Simulation summary

compound, symmetry, case, method, computed band gap [eV], lab value
intermetallic Zr₃In₂Ga, P4/mmm, -2.25% axial strain in the [100] direction, PBEsol, 0.00, -
IrCuNi2Al4, R-3m, -, HISS+SOC, 0.00, -
orthorhombic AgCNS, Pnnm, +2% biaxial strain parallel to (001), HSE06, 3.52, "AgCNS (C2/c): band gap = 3.4 eV (powder, nanostructure, diffuse reflectance)"
titanium vanadium carbide Ti₂V₂C₃, R3m, P = 3 GPa, MS0, 0.00, -